First-principles data

Task: estimate the the RPA on the bulk modulus (on r²SCAN's orbitals) result for orthorhombic TaReB (space group Pmma, No. 51).
Answer: bulk modulus K calculated within the RPA 324 GPa

Q: What does the RPA on the bulk modulus (on r²SCAN's orbitals) give for rhombohedral Cd3In2S6 (space group R3, No. 146)?
A: The bulk modulus K calculated within the RPA is 38 GPa.

Q: What does the RPA on the bulk modulus (on r²SCAN's orbitals) give for orthorhombic Sc2ZrO (space group Cmmm, No. 65)?
A: The bulk modulus K calculated within the RPA is 104 GPa.

Task: estimate the the RPA on the bulk modulus (on r²SCAN's orbitals) result for cubic BaO (space group F-43m, No. 216).
Answer: bulk modulus K calculated within the RPA 52 GPa
When BaO (6-coordinated, Fm-3m) is measured, the bulk modulus is 66.2 GPa.

Q: What does the RPA on the bulk modulus (on r²SCAN's orbitals) give for rhombohedral MoTcC2 (space group R-3m, No. 166)?
A: The bulk modulus K calculated within the RPA is 352 GPa.

Task: estimate the the RPA on the bulk modulus (on r²SCAN's orbitals) result for monoclinic La2Th4O11 (space group Cm, No. 8).
Answer: bulk modulus K calculated within the RPA 165 GPa

Q: What does the RPA on the bulk modulus (on r²SCAN's orbitals) give for tetragonal Ti4O4N (space group I4/m, No. 87)?
A: The bulk modulus K calculated within the RPA is 213 GPa.

Task: estimate the the RPA on the bulk modulus (on r²SCAN's orbitals) result for orthorhombic PaBN (space group Cmcm, No. 63).
Answer: bulk modulus K calculated within the RPA 261 GPa

Task: estimate the the RPA on the bulk modulus (on r²SCAN's orbitals) result for orthorhombic ThGaSi (space group Imma, No. 74).
Answer: bulk modulus K calculated within the RPA 109 GPa

Q: What does the RPA on the bulk modulus (on r²SCAN's orbitals) give for cubic YPt4In (space group F-43m, No. 216)?
A: The bulk modulus K calculated within the RPA is 189 GPa.

Task: estimate the the RPA on the bulk modulus (on r²SCAN's orbitals) result for trigonal HfZr3W2Re6 (space group P3m1, No. 156).
Answer: bulk modulus K calculated within the RPA 254 GPa

Task: estimate the the RPA on the bulk modulus (on r²SCAN's orbitals) result for tetragonal AlTaO4 (space group I4_1md, No. 109).
Answer: bulk modulus K calculated within the RPA 236 GPa

Task: estimate the the RPA on the bulk modulus (on r²SCAN's orbitals) result for cubic Hf7ZrC8 (space group Fm-3m, No. 225).
Answer: bulk modulus K calculated within the RPA 247 GPa

Q: What does the RPA on the bulk modulus (on r²SCAN's orbitals) give for tetragonal Nb6WBi (space group I4/mmm, No. 139)?
A: The bulk modulus K calculated within the RPA is 186 GPa.

Task: estimate the the RPA on the bulk modulus (on r²SCAN's orbitals) result for α-PbO2-type GeO2 (space group Pbcn, No. 60).
Answer: bulk modulus K calculated within the RPA 275 GPa
Experiment gives it a bulk modulus of 256 GPa (powder, diamond-anvil X-ray diffraction).

Task: estimate the the RPA on the bulk modulus (on r²SCAN's orbitals) result for B1 ScP.
Answer: bulk modulus K calculated within the RPA 105 GPa

Q: What does the RPA on the bulk modulus (on r²SCAN's orbitals) give for monoclinic Cu2CdSiSeS3 (space group Cm, No. 8)?
A: The bulk modulus K calculated within the RPA is 82 GPa.

Q: What does the RPA on the bulk modulus (on r²SCAN's orbitals) give for Zr4TaNbN6 (space group P-62m)?
A: The bulk modulus K calculated within the RPA is 240 GPa.

Q: What does the RPA on the bulk modulus (on r²SCAN's orbitals) give for Th3Ga2S2 (space group Immm)?
A: The bulk modulus K calculated within the RPA is 95 GPa.

Task: estimate the the RPA on the bulk modulus (on r²SCAN's orbitals) result for trigonal CeYPaO6 (space group P3m1, No. 156).
Answer: bulk modulus K calculated within the RPA 206 GPa